First-principles data

r²SCAN run on InGa2AlP2As2 [Cm, monoclinic] finished: highest zone-centre vibration of the computed cell = 422.1 cm⁻¹, energy of mixing from In3AlP2As2 and Ga3AlP2As2 in the Cm structure = 15.31 meV/atom
PET-MAD-S 1.6 (machine-learned potential) run on Al5B2P2N5 [R3m, rhombohedral] finished: elastic constant C11 = 191.6 GPa, elastic constant C12 = 191.1 GPa, elastic constant C13 = 94.55 GPa, elastic constant C33 = 407.1 GPa, elastic constant C44 = 51.99 GPa
PBEsol run on Hg3ZnSe4 [Amm2], at 2 GPa (remark: without LO-TO splitting) finished: highest zone-center phonon frequency = 205 cm⁻¹
PBEsol run on Sr4Zn3HgAs4 [P1, triclinic] finished: shear modulus (Hill average) = 23.67 GPa, Young's modulus (Hill average) = 61.21 GPa, Poisson's ratio (Hill average) = 0.293, longitudinal speed of sound in a polycrystal = 3.758 km/s, transverse speed of sound in a polycrystal = 2.033 km/s, elastic Debye temperature = 230.1 K
N12-SX run on FeAuF6 [R-3, rhombohedral], +0.8% biaxial strain in the (10-10) plane finished: net magnetic moment = 0.4 μB per atom
r2SCAN+D3(BJ) run on LiS8 [P-1], at 4.5 GPa (remark: without LO-TO splitting) finished: highest zone-center phonon frequency = 731 cm⁻¹
MACE-MPA-0 (machine-learned potential) run on RbKAu4P2 [I-4, tetragonal] finished: volume = 33 Å³ per atom
PET-OMat-S (machine-learned potential) run on ZrMo4 [R-3m, rhombohedral] finished: volume = 17 Å³ per atom
r2SCAN+D3(BJ)-ATM run on BaSrSeSO8 [P3m1] finished: volume = 18 Å³ per atom
PBEsol run on Ta2SiC [Immm, orthorhombic] finished: density of states within about 0.2 eV of the Fermi level = 0.301 states/eV per atom, mean Fermi velocity = 5.334 10⁵ m/s, shear modulus (Hill average) = 103.9 GPa, Young's modulus (Hill average) = 263.9 GPa, Poisson's ratio (Hill average) = 0.270, longitudinal speed of sound in a polycrystal = 5.317 km/s
r2SCAN+rVV10 run on SnCdSe2 [Pmmn, orthorhombic] finished: formation energy = -0.5 eV per atom
r2SCAN+D3(BJ) run on Mo3S5Te [Cm, monoclinic] finished: theoretical smallest direct gap = 1.033 eV
PET-OMat-S (machine-learned potential) run on Co3PtSi8 [Pm-3m] finished: volume = 14 Å³ per atom
r²SCAN run on MnFe2Pd3 [P4/mmm, tetragonal] (remark: not the ground state) finished: density of states within about 0.2 eV of the Fermi level = 0.605 states/eV per atom, spin polarisation near the Fermi level = -60.24 %, shear modulus (Hill average) = 66.25 GPa, Young's modulus (Hill average) = 175.1 GPa, elastic constant C11 = 263.7 GPa, elastic constant C12 = 75.63 GPa
r2SCAN+rVV10 run on Cd2PbO4 [C2/m, monoclinic] finished: mean electron effective mass = 0.29 electron masses [observed: Cd2PbO4 (amorphous): electron mass 0.3 m_e]
r²SCAN run on Mn2Pb3Se2Te3 [R3m, rhombohedral] (remark: not the ground state) finished: mean electron effective mass = 0.19 electron masses
optB88-vdW run on TiMo2 [Cmcm] finished: density of states within about 0.2 eV of the Fermi level = 0.848 states/eV per atom
RPA@r2SCAN run on AuRhS2 [R-3m] finished: formation energy = -0.5 eV per atom
HSE03 run on Rb2SF4Cl2 [I4/m, tetragonal] finished: theoretical smallest direct gap = 2.867 eV
HISS run on Sc2TiGaC [P4/mmm, tetragonal] finished: lowest optical phonon at the zone centre (negative if imaginary) = 130.5 cm⁻¹
LDA run on hcp aluminum [P6_3/mmc, hexagonal] (remark: without LO-TO splitting) finished: highest zone-center phonon frequency = 318 cm⁻¹
r²SCAN run on CsMgBeF5 [P1, triclinic] finished: formation energy = -3.5 eV per atom
GW (G₀W₀@HSE06) run on B2CSe [I-42d, tetragonal], on the lattice of B2CS finished: theoretical smallest direct gap = 1.788 eV
PBEsol run on EuFCl [P4/nmm, tetragonal] finished: lowest optical phonon at the zone centre (negative if imaginary) = 78.54 cm⁻¹
PET-MAD-S 1.6+D3(BJ) (machine-learned potential) run on TeAsF [P3m1, trigonal] (remark: doubtful: it relaxed to a cell whose proportions differ from the given one's by over 8%) finished: formation energy = -0.8 eV per atom
LDA run on 2H-silicon, +4.5% shear strain between [1-100] and [0001] finished: theoretical smallest direct gap = 0.898 eV [observed: unstrained Si (Fd-3m): smallest direct gap 3.4 eV (300 K)]
PBEsol run on ordered Na0.5K1.5S [P-4m2, tetragonal] finished: mean electron effective mass = 0.34 electron masses
PBEsol run on InAlSTe [Pm, monoclinic] finished: static dielectric constant = 21
PBEsol run on Mg2Lu3In [P-3m1, trigonal] finished: volume = 24 Å³ per atom
PBEsol run on Y2GeSi2 [Immm, orthorhombic] finished: resistivity at 300 K = 21 μΩ cm
HSE06 run on delafossite PdCoO2, +1.2% shear strain between [11-20] and [0001] finished: theoretical band gap = 0.0 eV [observed: unstrained PdCoO2 (delafossite, R-3m): band gap 0 eV (metallic, no gap)]
r²SCAN run on SrPtTe [I41md], on the lattice of BaPtTe finished: mean distance to the nearest neighbour = 2.960 Å, mean distance from the Sr site to its 12 nearest neighbours = 3.559 Å